First-principles data

orthorhombic CaSnO3
functional: r2SCAN
formation energy from the elements: -2.50 eV per atom

Sr2Ca2Bi2O (I4/mmm, tetragonal)
functional: r2SCAN+rVV10
modulus of elasticity in shear: 33 GPa
Young's modulus: 81 GPa

TaGe (Cmcm, orthorhombic)
functional: r2SCAN
ρ: 12.59 g/cc
energy above the convex hull of competing phases: 279 meV/atom
cohesive energy: 5.97 eV per atom
electronic density of states at the Fermi level N(EF): 0.55 per eV per atom

TaMnAl (Cmcm, orthorhombic)
functional: r2SCAN
maximum magnetic moment on an individual atom: 2.91 μB
spontaneous magnetization: 0.00 T
magnitude of the spin polarization at the Fermi level: 0.00 %
lowest energy among non-FM spin configurations, referenced to FM: -145 meV per magnetic atom

TiMn2Al5 (I4/mmm), double counting: fixed, kelvin: 1000
functional: r2SCAN+DMFT at 1000 K with a fixed double counting, paramagnetic
computed paramagnetic-phase band gap from dynamical mean-field theory: 0.0 eV
maximum DMFT instantaneous local moment √⟨m_z²⟩: 2.75 μB

BaZnAsF (P4/nmm, tetragonal)
functional: HSE06 with spin-orbit coupling where it matters, averaged at 300 K, over all directions
average hole effective mass (HSE06): 0.55 m_e

orthorhombic perovskite LaYO3
functional: TASK
computed energy difference ΔEg between the smallest direct and fundamental band gaps in TASK: 0.06 eV

Sr2Ag6In (Cmcm, orthorhombic), neutral Sr vacancy, Sr-rich regime
functional: r2SCAN
defect formation enthalpy ΔHf: 2.03 eV

sanmartinite (ZnWO4)
functional: a hybrid's calculation of manganese's light (HSE06 ΔSCF on r2SCAN+U's structure, scaled to measurement)
Mn²⁺ emission energy: 1.723 eV

Hf6Os7Al16 (Fm-3m, cubic)
functional: r2SCAN
magnetization M: 0.00 Bohr magnetons per atom

HgAu2SiTeS3 (Cm, monoclinic)
functional: a fit to the RPA's screening (on r2SCAN's bands)
inverse screening length μ: 1.24 Å⁻¹

Sr2Mg(BO3)2 (C2/m, monoclinic)
functional: r2SCAN+U, scaled to measurement
Mn²⁺ emission energy (r2SCAN+U): 1.82 eV